Computed values

the cobalt nickel arsenide CoNiAs (space group Pnma) was studied in r2SCAN, where its density equals 8.891 g/cm³, its mean distance to the nearest neighbour equals 2.265 Å, its lattice constant a equals 6.059 Å, its lattice constant b equals 3.498 Å, its lattice constant c equals 6.788 Å and its shortest distance from Ni to another atom equals 2.370 Å.
NaCaPbNbO6 (space group F-43m) was studied in HSE06, where its density equals 5.713 g/cm³, its mean distance to the nearest neighbour equals 2.151 Å, its lattice constant a equals 8.112 Å and its mean distance from the Ca site to its 12 nearest neighbours equals 2.869 Å.
Within r2SCAN, the Sc-Ta-Nb-Co compound Sc₄TaNbCo₆ (space group I4/mmm) is found to have a density of 7.331 g/cm³, a mean distance to the nearest neighbour of 2.659 Å, a lattice constant a of 4.391 Å, a lattice constant c of 18.96 Å and a mean distance from the Nb site to its 8 nearest neighbours of 2.620 Å.
Within r2SCAN, calcium pentafluoroaluminate (CaAlF₅) (space group Immm) is found to have a density of 2.876 g/cm³, a mean distance to the nearest neighbour of 1.854 Å, a lattice constant a of 3.682 Å, a lattice constant b of 6.408 Å, a lattice constant c of 7.932 Å and a mean distance from the Al site to its 6 nearest neighbours of 1.808 Å.
the scandium nickel silicide Sc₂NiSi₄ (space group Ibam) was studied in r2SCAN, where its density equals 3.650 g/cm³, its mean distance to the nearest neighbour equals 2.416 Å, its lattice constant a equals 8.244 Å, its lattice constant b equals 10.89 Å, its lattice constant c equals 5.289 Å and its mean distance from the Si site to its first shell of neighbours equals 2.317 Å.
Ba2PtCu (space group Amm2) was studied in r2SCAN, where its density equals 7.200 g/cm³, its mean distance to the nearest neighbour equals 2.933 Å, its lattice constant a equals 4.563 Å and its shortest distance from Pt to another atom equals 2.631 Å.
In the lab, CaIr2 (Fd-3m) shows a = 7.545 Å (powder). Within r2SCAN, C15 CaIr2 (space group Fd-3m) is found to have a density of 13.15 g/cm³, a mean distance to the nearest neighbour of 2.820 Å, a lattice constant a of 7.541 Å and a mean distance from the Ir site to its 6 nearest neighbours of 2.666 Å.
Within HSE06, Si₂SO₃ (space group C2) (C2-ordered, unlike-pair fraction 38%) is found to have a density of 2.331 g/cm³, a mean distance to the nearest neighbour of 1.692 Å, a lattice constant a of 9.292 Å, a lattice constant b of 5.248 Å, a lattice constant c of 8.846 Å and a β of the conventional cell of 115.8 °.
ordered Hg₀.₇₅Cd₀.₂₅S (space group P4̄3m) was studied in r2SCAN, where its density equals 6.730 g/cm³, its mean distance to the nearest neighbour equals 2.557 Å, its lattice constant a equals 5.924 Å and its mean distance from the Hg site to its 4 nearest neighbours equals 2.570 Å.
Within r2SCAN, ordered Ag₄Al₁.₅Ga₁.₅ (space group Pm) (Pm-ordered, unlike-pair fraction 58%) is found to have a density of 8.133 g/cm³, a mean distance to the nearest neighbour of 2.776 Å, a lattice constant a of 5.063 Å, a lattice constant b of 2.951 Å, a lattice constant c of 15.84 Å and a β of the conventional cell of 95.85 °.
Within r2SCAN, the Co-Mg-In compound Co₄MgIn₃ (space group P4/mmm) is found to have a density of 8.736 g/cm³, a mean distance to the nearest neighbour of 2.641 Å, a lattice constant a of 3.075 Å, a lattice constant c of 12.15 Å and a mean distance from the Mg site to its 8 nearest neighbours of 2.637 Å.
the zirconium nitride Zr₅N₄ (space group I4/m) was studied in r2SCAN, where its density equals 7.017 g/cm³, its mean distance to the nearest neighbour equals 2.223 Å, its lattice constant a equals 7.248 Å, its lattice constant c equals 4.614 Å and its mean distance from the Zr site to its first shell of neighbours equals 2.285 Å.
Within r2SCAN, V8CrRe (space group C2/m) is found to have a density of 8.169 g/cm³, a mean distance to the nearest neighbour of 2.532 Å, a lattice constant a of 12.08 Å, a lattice constant b of 4.195 Å, a lattice constant c of 5.232 Å and a β of the conventional cell of 97.97 °.
Within r2SCAN, Hg₂Sn₂AsSb₃ (space group C2) is found to have a density of 6.726 g/cm³, a mean distance to the nearest neighbour of 2.722 Å, a lattice constant a of 14.26 Å, a lattice constant b of 6.466 Å, a lattice constant c of 6.454 Å and a β of the conventional cell of 116.4 °.
the Mn-Ag compound Mn₃Ag₂ (space group I4/mmm) was studied in r2SCAN, where its density equals 7.774 g/cm³, its mean distance to the nearest neighbour equals 2.810 Å, its lattice constant a equals 2.819 Å, its lattice constant c equals 20.46 Å and its mean distance from the Mn site to its 8 nearest neighbours equals 2.809 Å.
Measurements on Nb2CSb (P63/mmc) find a = 3.329, c = 13.21 Å (powder, X-ray diffraction). Within r2SCAN, Nb₂CSb MAX phase is found to have a density of 8.309 g/cm³, a mean distance to the nearest neighbour of 2.400 Å, a lattice constant a of 3.385 Å, a lattice constant c of 12.87 Å and a mean distance from the Nb site to its 3 nearest neighbours of 2.236 Å.